First-principles data

[RS-DDH] orthorhombic InN₃ScY (Imm2), under biaxial strain of -1.5% in the (001) plane, other dimensions fixed: theoretical smallest direct gap = 2.342 eV
[HSE06] trigonal C₅NbSi₃Ta (P3m1): volume per atom = 11.8 Å³/atom
[WC] trigonal Cd₃S₄Se₂Zn₃ (P3m1): theoretical smallest direct gap = 1.027 eV
[DD-RSH-CAM] tetragonal ZnAl₂S₄ (zinc aluminum sulfide) (P4̄2m): theoretical energy gap = 4.59 eV [experiment: ZnAl2S4 (layered hexagonal): band gap 4.36 eV]
[PBEsol] InAlPAs (Pmm2), -1.2% biaxial strain in the (010) plane: strain energy = 2.956 meV/atom, average in-plane stress (tensile positive) = -1.645 GPa
[r2SCAN] rhombohedral Al₆AsBP₆ (R3m): formation energy = -0.55 eV atom⁻¹
[TM] L12 Ir₃Ta: volume per atom = 14.7 Å³/atom [experiment: volume 14.67 Å³/atom (diffraction)]
[HSE06] tetragonal S₄TeTl₂ (I4/m): theoretical energy gap = 1.69 eV
[HSE06] rhombohedral AlNaO₆Pb₂ (R3): volume per atom = 12.1 Å³/atom
[DD-RSH-CAM] monoclinic As₂NaO₇Sc (C2): theoretical smallest direct gap = 8.205 eV
[r2SCAN+rVV10] tetragonal Ge₅Si (P4̄m2): formation energy = 0.01 eV atom⁻¹
[r2SCAN] BeZn3Se3Te (P3m1) (remark: without LO-TO splitting): maximum zone-center phonon frequency (no LO-TO splitting) = 511 1/cm
[PBEsol] rhombohedral CaMg₂O₆W (R3): VRH shear modulus G = 63.79 GPa, E_Hill = 164.3 GPa, elastic tensor component C11 = 234.6 GPa, elastic tensor component C12 = 101.6 GPa, elastic tensor component C13 = 71.45 GPa, elastic tensor component C33 = 211.5 GPa
[LDA] Ba3AlO (Pm-3m): formation energy = -1.19 eV atom⁻¹
[HSE06] orthorhombic AsI₂O₄Pb₂Sb (Amm2): theoretical energy gap = 2.63 eV
[r2SCAN] orthorhombic Ba₄Cd₃Sn₄Zn (Imm2): D_calc = 5.836 g/cc, mean nearest-neighbor separation = 3.095 Å, unit cell dimension a = 4.888 Å, cell length b = 19.62 Å, c-axis length = 8.466 Å, avg. distance from Zn to its 3 NNs = 2.765 Å
[MACE-MPA-0 (machine-learned potential)] Al5AsSb4 (R3m), +0.75% shear strain between [0001] and [11-20] (remark: without LO-TO splitting): maximum zone-center phonon frequency (no LO-TO splitting) = 318 1/cm
[WC] tetragonal GeRu₂SiY (I4mm), (001) biaxial strain, ε = +3% (remark: doubtful: the average over energy may be far from the value at the Fermi level itself, and can even change the other way): density of states N(E) averaged over approximately EF ± 0.2 eV = 0.468 states/eV per atom
[PET-MAD-S 1.6 (machine-learned potential)] tetragonal Mo₅Nb₃ (P4mm): elastic tensor component C44 = 54.22 GPa, isotropic Poisson ratio (VRH) = 0.305, polycrystalline longitudinal sound velocity = 5.121 km/s, vt (polycrystal) = 2.710 km/s, θD from elastic constants = 353.5 K
[PBEsol] cubic AlLi₂Pd (F4̄3m): volume per atom = 13.7 Å³/atom [experiment: volume 13.72 Å³/atom (diffraction)]
[LDA] orthorhombic copper metagermanate (Pmma) (remark: not the ground state): highest spin magnetic moment among all atomic sites = 0.342 Bohr magnetons
[PBEsol] tetragonal AsCuNi (P4/nmm): lowest zone-center optical phonon frequency (negative if imaginary) = 88.07 1/cm
[PBEsol] tetragonal Ag₂AlPd₂ (I4/mmm) (remark: without LO-TO splitting): maximum zone-center phonon frequency (no LO-TO splitting) = 337 1/cm
[r2SCAN] MnGa (P213): lowest zone-center optical phonon frequency (negative if imaginary) = 58.36 1/cm